[PBEsol] Pb2FeTaO6 in P4/mmm, -1.2% biaxial strain in the (110) plane (remark: not the ground state): D(E) averaged from about 0.2 eV below to about 0.2 eV above EF = 0.319 states/eV per atom, spin polarization around the Fermi energy = -52.13 %, highest spin magnetic moment among all atomic sites = 2.961 μ_B; vs expt.: unstrained Pb2FeTaO6 (alloy, R3m): ordered moment 3.08 μB (for Fe, 10 K, neutron powder diffraction)
[r2SCAN] AlCu11 in C2/m: density = 8.620 g/cm³, nearest-neighbor distance averaged over all atoms = 2.524 angstrom, a-axis lattice constant = 8.435 angstrom, unit-cell parameter b = 7.606 angstrom, c-axis lattice parameter = 4.419 angstrom, lattice angle β of the conventional cell = 99.34 deg